r2SCAN run on HfP [P-6m2] finished: largest local moment = 0.29 Bohr magnetons, μ_0M_s = 0.24 T, absolute value of the spin polarization at E_F = 5 %, ferromagnetic stabilization energy relative to the lowest competing magnetic order = 85 meV per magnetic atom
r2SCAN run on rhombohedral chromium(III) selenide finished: largest local moment = 3.03 Bohr magnetons, μ_0M_s = 0.68 T, absolute value of the spin polarization at E_F = 100 %, ferromagnetic stabilization energy relative to the lowest competing magnetic order = 15 meV per magnetic atom; vs measured: ordered moment = 2.6 μB (for Cr, 6.5 K, quoted from the magnetic structure study of Adachi et al.)